DFT-r2SCAN run on Cd4Zn4S5Te3 in No. 156, neutral Zn vacancy (next to 4 Te), 48-atom cell (remark: doubtful: the moment doesn't fit the electron count, so bands are partly filled on this k-mesh) finished: theoretical HOMO-LUMO gap = 0.000 eV
r²SCAN+rVV10 run on Ag2HgSiS2Se2 in No. 5, Br atom occupying a S lattice site, 1 in 8 finished: theoretical widest band gap in the vicinity of the Fermi level = 0.529 eV, theoretical HOMO-LUMO gap = 0.000 eV
DFT-PBEsol run on FeRh4Si2 in No. 166 finished: formation energy = -0.61 eV/atom
PET-MAD-S 1.6 (machine-learned potential) run on Sr2Pd2In3 in C2/m finished: K0 = 54 GPa
DFT-PBEsol run on CaVGe3 in No. 194, (10-10) facet, 15.9 Å film finished: vacuum work function = 4.16 eV
DFT-PBEsol run on Mg2Au3Bi in P4/mmm finished: formation energy = -0.38 eV/atom
DFT-r2SCAN run on LaPd8Cu4 in No. 12, Cd atom occupying a Pd lattice site (12-fold site), 1 in 16 finished: a-axis length = 10.24 Å, b lattice parameter = 8.894 Å, c = 5.046 Å, average distance from the dopant site to its 12 nearest neighbors = 2.821 Å, ΔV_atom/V_atom = 1.118 %
optB86b-vdW run on plattnerite (PbO2), (110) facet, 7.1 Å film finished: ionization energy = 7.76 eV
r²SCAN+D3(BJ)-ATM run on Y4BiAs2Se in No. 10, neutral As vacancy (site 2 of 2), 32-atom cell, from the pure elements finished: energy of formation = 4.54 eV
DFT-HSE06 run on AlB2-type NbB2 in P6/mmm, Ni substituting for Nb, 1 in 8 finished: N(E) within ~0.4 eV of EF = 0.232 states/eV per atom
PBEsol+DMFT run on BaTaRhO6 in No. 149, Cl atom occupying an O lattice site, 5.56% Cl finished: largest lasting magnetic moment of any d shell in the paramagnetic regime = 1.456 μB, largest instantaneous d-electron local moment = 1.927 μB
PET-OMat-S (machine-learned potential) run on Mg5ZnGa4 in P4/mmm, neutral Zn-on-Ga antisite (site 2 of 2), 40-atom cell, from the pure elements (remark: doubtful: it relaxed to a cell whose proportions differ from the given one's by over 8%) finished: energy of formation = 0.13 eV
r²SCAN+rVV10 run on Hf3Ge2 in No. 127, Ni atom occupying a Hf lattice site (4-fold site), 1 in 18 finished: N(E) within ~0.4 eV of EF = 0.594 states/eV per atom
vdW-DF2 run on Sc3Pt3CuGe2 in P-62m, (10-10) surface, 22.7 Å film finished: N(E) within ~0.2 eV of EF = 0.583 states/eV per atom
DFT-PBEsol run on YNiCuZn in No. 160, (11-20) facet, 4.1 Å film finished: vacuum work function = 4.07 eV
PBEsol+DMFT run on Y2IrRh in No. 123, neutral Ir vacancy, 32-atom cell finished: largest lasting magnetic moment of any d shell in the paramagnetic regime = 0.081 μB, largest instantaneous d-electron local moment = 1.182 μB
DFT-HSE06 run on Sn4Sb3AsS2Te8 in Cm (remark: doubtful: it includes the strain energy of another functional's geometry) finished: mixing energy relative to Sn2Sb2STe4 and Sn2As2STe4 in the P-3m1 structure = 2.244 meV/atom
DFT-HSE06 run on wurtzite MnSe (remark: not the ground state) finished: a-axis length = 4.233 Å, c = 6.822 Å, ρ_calc = 4.200 g/cc, average distance from each atom to its closest neighbor = 2.579 Å, minimum atomic pair distance r_min = 2.579 Å; vs lab value: a = 4.12, c = 6.72 Å (diffraction); MnSe (cubic, Fm-3m): density 5.59 g/cm³ (288 K)
DFT-HSE06 run on TiRhCu in No. 107, neutral Ti vacancy, 27-atom cell finished: N(E) within ~0.4 eV of EF = 0.340 states/eV per atom
DFT-HSE06 run on Ba2CuGa3Al4 in C222, Tl substituting for Ga (5-fold site), 1 in 9 finished: substitution energy = 0.56 eV
DFT-r2SCAN run on Y4Ni2InSn4 in P-1, neutral Y vacancy (16-fold site), 33-atom cell, from the pure elements finished: energy of formation = 3.19 eV
PBEsol+D3(BJ) run on Cs2TlSb in No. 44, (100) facet, 13.8 Å film finished: theoretical minimum direct band gap = 0.543 eV
DFT-PBEsol run on Pt12AgZn3 in No. 123, neutral Ag antisite on the Zn site (site 1 of 2), 32-atom cell finished: N(E) within ~0.4 eV of EF = 0.790 states/eV per atom
DFT-r2SCAN run on Ga2Al2Te5Se in P1 finished: mixing energy relative to GaAlTe3 and GaAlSe3 in the Cc structure = 4.822 meV/atom
HISS run on LaCu2F6 in No. 12, (010) facet, 6.1 Å film finished: electron affinity = 5.15 eV
DFT-PBEsol run on Ca2Pd4SnGe3 in No. 115 finished: N(E) within ~0.4 eV of EF = 0.490 states/eV per atom
DFT-r2SCAN run on SrPdF6 in R-3, neutral F vacancy, 32-atom cell, from the pure elements finished: energy of formation = 2.64 eV
DFT-r2SCAN run on Hf3Pt2NiAl3 in No. 189, (10-10) facet, 18.3 Å film finished: surface formation energy = 2.22 J m⁻²
DFT-r2SCAN run on Sr2IrGe in No. 38 finished: formation energy = -0.55 eV/atom
HSEsol run on LaGa3 in No. 12, (001) facet, 6.9 Å film (remark: doubtful: it includes the strain energy of another functional's geometry) finished: surface formation energy = 1.21 J m⁻²
DFT-HSE06 run on Co2Al5 in P63/mmc, Ag substituting for Co (12-fold site), 1 in 8 finished: N(E) within ~0.4 eV of EF = 0.220 states/eV per atom
rev-vdW-DF2 run on Sb6SeS5 in No. 1 finished: mixing energy relative to SbSe and SbS in the Imm2 structure = 3.467 meV/atom